{"compound": "cubic Tb2PtZn", "space_group": "Fm-3m, cubic", "method": "DFT-r2SCAN", "remark": "4f moments left out", "magnetic moment [μB/atom]": 0.00}
{"compound": "Fe2Be3B", "space_group": "P63/mmc", "method": "DFT-r2SCAN", "bulk modulus [GPa]": 181}
{"compound": "tetragonal Cu2InGaTe4", "space_group": "I-4, tetragonal", "method": "DFT-r2SCAN", "density [g/cm³]": 5.92, "energy above competing phases [meV/atom]": 4, "cohesive energy [eV/atom]": 3.11}
{"compound": "alpha-PbO2-type SnO2", "method": "r2SCAN+rVV10", "shear modulus [GPa]": 91, "Young's modulus [GPa]": 239, "measured": "SnO2 (P42/mnm): Young's modulus 263 GPa (298 K); SnO2 (cassiterite (rutile structure), P42/mnm): shear modulus 101.8 GPa (298 K, isotropic average)"}
{"compound": "Ti2CSb", "space_group": "P63/mmc", "method": "DFT-PBEsol", "density [g/cm³]": 6.55, "energy above competing phases [meV/atom]": -10, "states at Fermi level [per eV per atom]": 0.65}
{"compound": "baddeleyite-type HfO2", "method": "DFT-r2SCAN", "bulk modulus [GPa]": 207, "measured": "bulk modulus 195 GPa (X-ray diffraction under pressure)"}
{"compound": "monoclinic LaWBO6(001) surface", "space_group": "P2_1, monoclinic", "method": "DFT-r2SCAN", "ionization potential [eV]": 8.93}
{"compound": "ramsdellite TiO2", "space_group": "Pnma", "system": "(001) surface", "method": "r2SCAN+rVV10", "ionization potential [eV]": 7.89, "measured": "TiO2 (P42/mnm): ionisation energy 7.36 eV (single crystal, (001) face, photoelectron spectroscopy)"}
{"compound": "monoclinic ZrTi12Sn3O32", "space_group": "C2, monoclinic", "method": "r2SCANh", "formation energy [eV/atom]": -3.09}
{"compound": "monoclinic MgTeO4", "space_group": "P2_1/c, monoclinic", "method": "r2SCAN+rVV10", "formation energy [eV/atom]": -1.84}
{"compound": "zinc-blende GaAs", "method": "r2SCAN+rVV10", "shear modulus [GPa]": 48, "Young's modulus [GPa]": 118, "measured": "shear modulus 46.6 GPa, Young's modulus 117 GPa"}
{"compound": "hexagonal HfMo2(10-10) surface", "space_group": "P6_3/mmc, hexagonal", "method": "DFT-r2SCAN", "remark": "on the Hf2Mo3 side of (10−10), with the saddle 0.83 eV below the gas", "barrier to splitting gaseous H2O in r2SCAN [eV]": 0.00}
{"compound": "NbPd6Al", "space_group": "P4/mmm", "method": "DFT-r2SCAN", "calculated band gap [eV]": 0.00}
{"compound": "tetragonal Ba24Ge7O36(CO4)", "space_group": "I-4m2, tetragonal", "method": "r2SCANh", "volume [Å³/atom]": 17.0}
{"compound": "hexagonal BaAl5", "space_group": "P6/mmm, hexagonal", "method": "DFT-r2SCAN", "bulk modulus [GPa]": 58}
{"compound": "hexagonal Zr4Al3(10-10) surface", "space_group": "P6/mmm, hexagonal", "method": "DFT-r2SCAN", "surface energy [J/m2]": 1.95}
{"compound": "ThAg2", "space_group": "P6/mmm", "method": "DFT-r2SCAN", "shear modulus [GPa]": 38, "Young's modulus [GPa]": 99}
{"compound": "rhombohedral Li3Y5S8", "space_group": "R-3m, rhombohedral", "method": "r2SCAN+rVV10", "density [g/cm³]": 3.70, "energy above competing phases [meV/atom]": 5, "cohesive energy [eV/atom]": 5.39, "states at Fermi level [per eV per atom]": 0.21}
{"compound": "HfAuGa", "space_group": "P-6m2", "method": "DFT-r2SCAN", "bulk modulus [GPa]": 146}
{"compound": "cubic Gd3Sc5O12", "space_group": "Ia-3d, cubic", "method": "DFT-r2SCAN", "volume [Å³/atom]": 13.3}
{"compound": "orthorhombic BaBi2Nb2O9", "space_group": "Cmc2_1, orthorhombic", "method": "DFT-r2SCAN", "volume [Å³/atom]": 14.4}
{"compound": "hexagonal Zr2Fe3Al(10-10) surface", "space_group": "P6_3/mmc, hexagonal", "system": "slab: large", "method": "DFT-r2SCAN", "adsorption energy of F by r2SCAN [eV]": -2.591}
{"compound": "trigonal Pt15CdSi24", "space_group": "P3m1, trigonal", "method": "DFT-r2SCAN", "formation energy [eV/atom]": -0.45}
{"compound": "rhombohedral NaBiF6", "space_group": "R-3, rhombohedral", "method": "DFT-HSE06", "calculated least direct gap [eV]": 5.34, "calculated band gap with spin-orbit coupling [eV]": 5.32}
{"compound": "tetragonal ZnZr8N4(100) surface", "space_group": "I4/m, tetragonal", "method": "DFT-r2SCAN", "surface energy [J/m2]": 1.77}
{"compound": "monoclinic GeSi2Se6", "space_group": "C2/c, monoclinic", "method": "DFT-HSE06", "calculated band gap [eV]": 2.08}
{"compound": "orthorhombic CuMg2InS4", "space_group": "Pmn2_1, orthorhombic", "method": "DFT-HSE06", "calculated least direct gap [eV]": 2.43, "calculated band gap with spin-orbit coupling [eV]": 2.42}
{"compound": "cubic Pd3Al(110) surface", "space_group": "Pm-3m, cubic", "method": "DFT-r2SCAN", "surface energy [J/m2]": 1.66}
{"compound": "monoclinic Rb2TeO3", "space_group": "C2/m, monoclinic", "method": "G0W0@r2SCAN (with r2SCAN's spin-orbit coupling added)", "calculated least direct gap by G0W0 with spin-orbit coupling [eV]": 6.38, "calculated excess of the least direct gap over the band gap by G0W0 with spin-orbit coupling [eV]": 0.13}
{"compound": "rhombohedral Y3AsO6", "space_group": "R-3, rhombohedral", "method": "DFT-HSE06", "calculated band gap [eV]": 3.83}
{"compound": "tetragonal MgBeS2", "space_group": "I-42d, tetragonal", "system": "face: (1 1 0), atoms: as cut", "method": "a search for surface states (r2SCAN)", "calculated part of the gap that surface states fill [eV]": 0.24, "calculated reach of filled surface states into the gap [eV]": 0.08, "calculated reach of empty surface states into the gap [eV]": 0.16}
{"compound": "monoclinic Be2Ge2AsP3(210) surface", "space_group": "C2, monoclinic", "method": "r2SCAN+rVV10", "surface energy [J/m2]": 1.27}